First-principles data

| formula | space group | system | method | remark | calculated band gap [eV] | lab value |
|---|---|---|---|---|---|---|
| Mo2S3Se | P3m1, trigonal | - | GW (G₀W₀@PBE) | - | 1.12 | Mo2S3Se (alloy, P63/mmc): optical gap = 1.79 eV (1 layer, photoluminescence) |
| layered perovskite Li2O7SrTa2 | I4/mmm, tetragonal | +3% uniaxial deformation along [001], cell otherwise fixed | PBE | - | 2.17 | unstrained Li2O7SrTa2 (I4/mmm): band gap = 3.9 eV (powder, diffuse reflectance) |
| GeSiO4 | C2221 | +0.5% biaxial strain in the (010) plane | HSE06+D3(BJ) | - | 6.31 | - |
| AlB7N8 | Cmm2, orthorhombic | - | HSE06@PBE | - | 5.34 | - |
| TiNbN2 | P4/mmm | +2% uniaxial strain along [100] | PBE | - | 0.00 | - |
| cubic double perovskite CoO6Pb2Te | - | - | PBEsol | not the ground state | 0.00 | - |
| ScNbNi2 | Pm | +2.4% uniaxial strain along [100] | r2SCAN+rVV10 | - | 0.00 | - |
| 2H-S2Sn | P-3m1, trigonal | -1.6% (0001) biaxial strain | GW (G₀W₀@LDA) | - | 2.18 | unstrained S2Sn (P-3m1): band gap = 2.2 eV (298 K, direct) |
| CGeNb2 | P3m1, trigonal | - | PBE+SOC | - | 0.00 | CGeNb2 (P63/mmc): band gap = 0 eV (a metal, no gap) |
| Mo2SSe2Te | P21/m | +2.4% biaxial strain in the (001) plane, other dimensions held | HSE06@PBE | - | 1.08 | - |
| AsCuSe2 | R3m, rhombohedral | - | AM05 | - | 0.41 | - |
| GeO8Sn3 | I-42m, tetragonal | - | HSE03 | - | 2.40 | - |
| Cl2Cu2P2Pb | Fmm2, orthorhombic | - | PBE | - | 0.00 | - |
| rutile O2Sn | P42/mnm, tetragonal | - | HSE06 | - | 2.27 | band gap = 3.7 eV (rutile) |
| InMn3N | Pm-3m, cubic | - | HSE06 | - | 0.00 | - |
| Co2NiSi6 | I4/mmm, tetragonal | +2% (100) biaxial strain | PBE | - | 0.00 | - |
| LaNaO6Ti2 | P4/mmm, tetragonal | +1% (110) biaxial strain | RPBE | - | 1.95 | - |
| FeMnPt2 | I-4m2, tetragonal | uniaxial [001] strain of -0.5% | PBE | - | 0.00 | - |
| As2MgSi | Pna21, orthorhombic | - | PBEsol | - | 1.34 | As2MgSi (I-42d): band gap = 1.83 eV |
| Ba2Bi | I4/mmm | - | PBE | - | 0.00 | - |
| S2Se4Ti2V | P3m1, trigonal | - | PBE+D3(BJ) | - | 0.00 | - |
| Al2Ga4P3Sb3 | P-4m2, tetragonal | uniaxial [110] strain of +1.2% | HSE06@PBE | - | 0.83 | - |
| CdS | P63mc, hexagonal | at the lattice parameters of CdSe | PBE+rVV10L | - | 0.76 | unstrained CdS (P63mc): band gap = 2.4 eV (295 K) |
| KLaSe6Zr2 | P4/mmm, tetragonal | 6 GPa | rev-vdW-DF2 | - | 0.00 | - |
| GaAlO3 | R3c | - | PBE0@PBE | - | 6.42 | GaAlO3 (alloy, R-3c): band gap = 6.45 eV (film, XPS energy-loss onset) |
| matlockite-type BiClO | - | 2 GPa | GW (G₀W₀@PBEsol) | - | 3.63 | BiClO (P4/nmm) at ambient pressure: band gap = 3.2 eV (indirect) |
| IrCo | R-3m | -2.4% uniaxial strain along [0001] | PBEsol | - | 0.00 | - |
| HfO6Pb2Ti | Fm-3m, cubic | (001) biaxial strain, ε_∥ = +2.25%, ε_⊥ = 0 | PBEsol0 | doubtful: the step to a band edge, which was taken from another method's bands, may not hold here | 4.51 | - |
| Cd3Mg3SSe5 | P3m1, trigonal | - | LAK | - | 1.92 | - |
| Ge2SbScTe5 | P3m1, trigonal | - | rVV10 | - | 0.43 | - |
| I2MgO6 | P21, monoclinic | - | LDA | - | 3.18 | - |
| GeSb2Te4 | - | sheet, -0.75% biaxial strain in its plane | HSE06@PBE | - | 0.75 | - |